DFT results

| Formula | Symmetry | Case | lab value | Method | Computed bandgap energy [eV] |
|---|---|---|---|---|---|
| Br4CsI2In2Y | P1 | - | - | mTASK | 3.5 |
| Li3S3SbSe | Cm | - | - | HSE | 3.0 |
| Cl2Sr | P42/mnm | - | Cl2Sr (Fm-3m): band gap = 7.5 eV | HSE | 6.6 |
| h-MgO | P63/mmc | - | MgO (Fm-3m): band gap = 7.8 eV | GGA-PBEsol | 3.3 |
| Li2GeF6 | P-31m | on the lattice of Li2SnF6 | - | vdW-DF2 | 4.9 |
| CrPdPt2 | P4/mmm | - | - | PBEsol+DMFT | 0.0 |
| Cs2O | P42/mnm | - | Cs2O (R-3m): band gap = 2.0 eV (n-type) | r²SCAN | 0.3 |
| BrCl2HRb4 | P2/m | -0.5% [100] uniaxial strain | - | r²SCAN | 4.0 |
| Ba2O3Zn | Pnma | - | - | GW (G0W0 from r2SCAN) | 4.1 |
| CdPb3SSe3 | Imm2 | ε_biax = -1% in the (001) plane | - | HSE | 1.3 |
| Li2MnSe4Sn | I-4 | - | Li2MnSe4Sn (orthorhombic): band gap = 2.03 eV | PBEsol+U+SOC | 1.6 |
| Zr6WPt | I4/mmm | - | - | r2SCAN-L | 0.0 |